Simulation summary

CdZn2Se3 (space group Imm2), at 4 GPa by r²SCAN => lowest Γ-point phonon frequency excluding acoustic modes (imaginary reported as negative) 44.90 1/cm, direction-averaged optical dielectric constant 6.425, static refractive index n(0) averaged over directions 2.535
Cd2HfO4 (space group C2/m) by HSE06 => lattice constant a 11.40 angstrom, unit cell dimension b 3.309 angstrom, lattice parameter c 5.696 angstrom, ρ 7.857 g/cm^3, mean NN distance 2.095 angstrom, angle between the a and c axes of the conventional cell 113.1 deg
TiRhAs (space group F-43m), +2% uniaxial strain along [111] by r²SCAN => volume per atom 16.9 Å3/atom; vs experimental value: unstrained TiRhAs (Pnma): volume 14.88 Å³/atom (diffraction)
NaIn2GaI4 (space group P2/m) by PET-MAD-S 1.6 (machine-learned potential) => volume per atom 38.1 Å3/atom
Pb4S2SeTe (space group Cm) by GGA-PBEsol (remark: without LO-TO splitting) => highest phonon wavenumber at q = 0 (without LO–TO splitting) 187 1/cm
CaPbF6 (space group Fm-3m), at 6 GPa by G0W0+BSE => electron–hole binding energy of the lowest direct excitonic state 3.034 eV, photon energy of the first optically allowed exciton resonance 5.702 eV, refractive index at 589 nm including excitonic effects 1.450
ZnIn2SnN4 (space group I-4) by PET-OMAD-S+D3(BJ) (machine-learned potential) => volume per atom 14.2 Å3/atom
Cd5OSe4 (space group I-4m2) by optB86b-vdW => calculated band gap 0.19 eV
Pb2H2O2ClBr (space group P3m1) by SCAN0 => calculated band gap 4.96 eV
Li2SrI4 (space group C2/m) by r²SCAN => ΔH_f -1.75 eV/atom
LaCoGa3 (space group I4mm) by GGA-PBEsol => ρλ perpendicular to the c-axis 9.648 10⁻¹⁶ Ω m², c-axis resistivity–mean free path product 18.92 10⁻¹⁶ Ω m², Hill-averaged Poisson ratio 0.331, longitudinal sound speed in the polycrystalline material 4.341 km/s, transverse acoustic velocity v_T in polycrystalline form 2.181 km/s, Θ_D (elastic) 276.5 K
La2SrIn (space group P4/mmm) by HSE06 => calculated band gap 0.00 eV
L10 NiFe (space group P4/mmm) by GGA-PBEsol => lowest Γ-point phonon frequency excluding acoustic modes (imaginary reported as negative) 214.5 1/cm
CuBi2CrO6 (space group C2/m) by GGA-PBEsol (remark: doubtful; without LO-TO splitting) => highest phonon wavenumber at q = 0 (without LO–TO splitting) 611 1/cm
beta-Sn, +1% uniaxial strain along [100] by HSE06 => lowest Γ-point phonon frequency excluding acoustic modes (imaginary reported as negative) 46.32 1/cm
Cu2GeS2Se (space group Imm2), -1% biaxial strain in the (001) plane by HISS => calculated minimum direct energy gap 1.318 eV, energy relative to the unstrained structure 1.224 meV/atom, mean in-plane stress (negative in compression) -1.012 GPa
Hf2N (space group P-3m1) by HSE12s => density of states N(E) averaged over approximately E_F ± 0.2 eV 0.539 states/eV per atom, mean carrier speed at the Fermi energy 3.995 10⁵ m/s
Al3GaGeO8 (space group Cm) by GGA-PBEsol => G_VRH 90.92 GPa, E_VRH 232.8 GPa, highest zone-center phonon frequency of the computed cell 865.0 1/cm, alloy formation enthalpy from the C2/m parent compounds Ga4GeO8 and Al4GeO8 10.97 meV/atom, Hill-averaged Poisson ratio 0.281, longitudinal sound speed in the polycrystalline material 8.255 km/s
MgSbO2F (space group P2_1/m) by r2SCAN+rVV10+SOC => calculated minimum direct energy gap 4.174 eV
Ti3Mn3IrRh2Sn3 (space group Imm2) by GGA-PBEsol => ΔH_f -0.47 eV/atom
CdSnSe2 (space group P4/mmm), on the lattice of PbSnSe2 by r²SCAN => lowest Γ-point phonon frequency excluding acoustic modes (imaginary reported as negative) -76.55 1/cm
ZrSn2S6 (space group C2/m) by rVV10 (remark: without LO-TO splitting) => highest phonon wavenumber at q = 0 (without LO–TO splitting) 313 1/cm
BaMgAg2Al (space group Imm2) by HISS => volume per atom 25.8 Å3/atom
Na2Li2CaP2 (space group R-3m) by WC => calculated minimum direct energy gap 1.370 eV
La2OsPd (space group Amm2) by PET-OMat-S (machine-learned potential) (remark: doubtful: it relaxed to a cell whose proportions differ from the given one's by over 8%) => volume per atom 24.7 Å3/atom
W3Cu2 (space group I4/mmm) by PET-OMat-S (machine-learned potential) => C44 89.14 GPa, Hill-averaged Poisson ratio 0.353, longitudinal sound speed in the polycrystalline material 4.568 km/s, transverse acoustic velocity v_T in polycrystalline form 2.180 km/s, Θ_D (elastic) 298.9 K
GaVO4 (space group Cmcm) by r2SCAN+D3(BJ)-ATM (remark: doubtful) => electron effective mass m* 3.41 m0
Ag2SbAlSe4 (space group I-4) by r2SCAN+D3(BJ)-ATM => electron effective mass m* 0.71 m0
HfTi2SnC4 (space group P3m1) by BEEF-vdW => lowest Γ-point phonon frequency excluding acoustic modes (imaginary reported as negative) 71.62 1/cm
CsCdP (space group P4/nmm) by r²SCAN => electron effective mass m* 0.27 m0
Ti2TaW3 (space group Cmmm) by HSE06 => lowest Γ-point phonon frequency excluding acoustic modes (imaginary reported as negative) 77.67 1/cm
rutile GeO2, +2.25% shear strain between [001] and [110] by B3LYP => calculated minimum direct energy gap 3.647 eV, energy relative to the unstrained structure 2.241 meV/atom, shear component of the stress tensor 3.305 GPa; vs experimental value: unstrained GeO2 (rutile, P42/mnm): band gap 4.68 eV